First-principles data

## trigonal FeV2 (P-3m1)
HSE06 results
V/N: 11.8 Å^3/atom

## monoclinic CaMgO6ScW (Cm)
HSE12+SOC results
V/N: 11.5 Å^3/atom

## rock-salt TiN (Fm-3m), +1% biaxial strain in the (111) plane
GFN1-xTB (tight binding) results
V/N: 9.3 Å^3/atom
measured: unstrained TiN (Fm-3m): volume = 9.49 Å³/atom (diffraction)

## NiAs-type AsTi (P63/mmc), at 8 GPa
optB88-vdW results
V/N: 16.8 Å^3/atom

## tetragonal CuFrLiPo2 (I-4m2)
r2SCAN+D3(BJ)-ATM+SOC results
V/N: 32.3 Å^3/atom

## rhombohedral Ge4Ni2Pt (R-3m)
BEEF-vdW results
V/N: 16.1 Å^3/atom

## monoclinic CaPt4Y3Zn2 (C2)
HSE06 results
V/N: 20.7 Å^3/atom

## tetragonal GeNbTi (I4/mmm)
HSE06 results
V/N: 16.2 Å^3/atom